Computed values

| Formula | Symmetry | Theory | Result | lab value |
|---|---|---|---|---|
| CoPt3 | Pm-3m | BEEF-vdW | Co spin magnetic moment ms 2.10 μ_B; Pt spin magnetic moment ms 0.39 μ_B | ordered moment = 1.64 μB (Cu3Au type, for Co, atomically ordered), ordered moment = 0.26 μB (for Pt, polarized neutron diffraction) |
| Co2Al5 | P6_3/mmc, no. 194 | HSE06+D3 | Co spin magnetic moment ms 0.00 μ_B | - |
| Co2TiGa | Fm-3m, no. 225 | PBEsol | Co spin magnetic moment ms 0.58 μ_B | - |
| perovskite RbCoF3 | - | PBEsol | Co spin magnetic moment ms 2.46 μ_B | RbCoF3 (phase not stated): ordered moment = 3 μB (for Co, 4.2 K) |
| Heusler Co2MnSi | Fm-3m | rVV10 | Co spin magnetic moment ms 1.10 μ_B; Mn spin magnetic moment ms 2.85 μ_B | ordered moment = 0.75 μB (Heusler, for Co), ordered moment = 3.57 μB (Heusler, for Mn) |
| CdCl2-type CoCl2 | - | HSE06 | Co spin magnetic moment ms 2.69 μ_B | ordered moment = 3.15 μB (for Co, 4.2 K) |
| Co2FeSi | Fm-3m, no. 225 | revTPSS | Co spin magnetic moment ms 1.40 μ_B; Fe spin magnetic moment ms 2.83 μ_B | ordered moment = 1.2 μB (L2_1 full Heusler, for Co, 300 K, XMCD at L2), ordered moment = 2.6 μB (L2_1 full Heusler, for Fe, 300 K, XMCD at L2) |
| LaCoGe3 | I4mm | vdW-DF3-opt2 | Co spin magnetic moment ms 0.00 μ_B | - |
| CoF2 | P4_2/mnm, no. 136 | rev-vdW-DF2 | Co spin magnetic moment ms 2.50 μ_B | ordered moment = 2.57 μB (for Co, at a low temperature) |
| CoGa2O4 | Imma | PBE | Co spin magnetic moment ms 2.46 μ_B | - |
| CdI2-type CoI2 | - | BEEF-vdW | Co spin magnetic moment ms 2.38 μ_B | - |
| pyrite-type CoSe2 | - | RPBE | Co spin magnetic moment ms 0.92 μ_B | - |
| LuCoC2 | Amm2, no. 38 | r2SCAN+D3 | Co spin magnetic moment ms 0.00 μ_B | - |
| LuCo3B2 | P6/mmm, no. 191 | rev-vdW-DF2 | Co spin magnetic moment ms 0.00 μ_B | - |
| Co3S4 | Fd-3m | r2SCANh | Co spin magnetic moment ms 2.33 μ_B | - |
| Na7Co2O6 | C2/c, no. 15 | HSEsol | Co spin magnetic moment ms 2.74 μ_B; O spin magnetic moment ms 0.32 μ_B | - |